Calculated properties

compound; symmetry; case; theory; remark; result; experimental value
NbTi₃O₈; Pmm2; +1.2% equibiaxial strain in (010); MACE-MPA-0 (machine-learned potential); -; mean atomic volume 18.3 Å^3/atom; -
Ba2MgCl4I2; I4/mmm; -; DFT (LDA); doubtful: it includes the strain energy of another functional's geometry; E_form -2.22 eV per atom; -
AlB2-type MgB₂; -; external pressure of 9 GPa; PW91; -; "(ρλ)_ab 8.305 10⁻¹⁶ Ω m²; ρλ product along [001] 9.821 10⁻¹⁶ Ω m²"; -
GeSnO₄; P321; -; DFT-r2SCAN; -; "calculated density 3.448 g/cm3; avg. NN distance rNN 1.815 angstrom; cell length a 5.367 angstrom; lattice parameter c 9.858 angstrom; mean Sn-site bond distance (CN = 4) 1.935 angstrom"; -
FeIrNi₂; Pmm2; +1% strain applied along the [010] axis; DFT-PBE; -; calculated band gap 0.00 eV; -
Cu₆NBr₃; Fm3̄m; -; PBE+D4; -; directional harmonic mean hole mass ⟨1/mh*⟩⁻¹ 0.665 m_e; -
perovskite KTaO₃; -; +2% biaxial strain in (001), no Poisson relaxation; rSCAN; -; "energy difference ΔE with respect to the unstrained lattice 15.59 meV/atom; avg. in-plane stress (+ = tension) 9.725 GPa"; -
TaW₆; I4/mmm; -; DFT-PBE; doubtful; density of states N(E) averaged over approximately EF ± 0.2 eV 0.351 states/eV per atom; -
BaSnHf₂O₆; P4/mmm; -; MACE-MPA-0 (machine-learned potential); -; mean atomic volume 14.6 Å^3/atom; -
TaMo3S8; P-6m2; -; r²SCAN+D3(BJ); -; density of states N(E) averaged over approximately EF ± 0.4 eV 0.165 states/eV per atom; -
ZnV₂O₆; C2/m; +1.6% equibiaxial strain in (100); DFT-PBE; doubtful: this method may have relaxed the cell to another structure than the given one; "energy difference ΔE with respect to the unstrained lattice 3.797 meV/atom; avg. in-plane stress (+ = tension) 3.020 GPa"; -
HfPtSe₄; P2/m; -; DFT-PBE; doubtful: it includes the strain energy of another functional's geometry; E_form -0.76 eV per atom; -
Ni₂SeS; P6̄m2; shear strain of +1.8% between the [11̄00] and [0001] directions; DFT-PBE; -; "mean magnitude of the group velocity on the Fermi surface 3.679 10⁵ m/s; energy difference ΔE with respect to the unstrained lattice -0.005 meV/atom; shear stress σs 0.029 GPa"; -
Ni₂CN; P4/mmm; constrained to the V₂CN lattice; PET-OMat-S (machine-learned potential); -; lowest optical phonon frequency at Γ (imaginary shown as negative) -325.4 cm^-1; -
GePN₃; Amm2; constrained to the SnPN₃ lattice; DFT-PBE; -; "avg. NN distance rNN 1.768 angstrom; mean Ge-site bond distance (CN = 5) 2.038 angstrom"; -
HfZrMo₂N₄; P6̄m2; -; DFT-PBE; -; density of states N(E) averaged over approximately EF ± 0.4 eV 0.292 states/eV per atom; -
NiAs-type PtBi; P63/mmc; at 1.5 GPa; rev-vdW-DF2; -; "density of states N(E) averaged over approximately EF ± 0.2 eV 0.479 states/eV per atom; mean magnitude of the group velocity on the Fermi surface 8.774 10⁵ m/s"; -
Sr₂AlSbO₆; Fm3̄m; -; DFT-PBE; doubtful; directional harmonic mean hole mass ⟨1/mh*⟩⁻¹ 0.953 m_e; -
ZrSeS; P2₁3; -; SevenNet-l3i5 (machine-learned potential); -; lowest optical phonon frequency at Γ (imaginary shown as negative) -116.9 cm^-1; -
WMoSe4; -; sheet, -2% biaxial strain in its plane; Stillinger-Weber (force field); -; "energy difference ΔE with respect to the unstrained lattice 11.85 meV/atom; average in-plane stress (tensile positive) -3.149 N/m"; -
KI; -; 2D sheet; HSEsol; -; calculated lowest direct band-gap energy E_dir 5.081 eV; -
alpha-quartz GeO₂; P3₂21; -; DFT-PBEsol; without LO-TO splitting; highest optical phonon frequency at Γ 903 cm^-1; highest zone-centre phonon 960 cm⁻¹ (Raman)
cubic spinel CdIn₂O₄; -; +2.25% equibiaxial strain in (110); DFT-PBE; -; mean atomic volume 14.7 Å^3/atom; unstrained CdIn2O4 (Fd-3m): volume 13.75 Å³/atom (diffraction)
TiCu; C2/m; -; DFT-PBE; -; net magnetic moment μ 0.16 μB/atom; -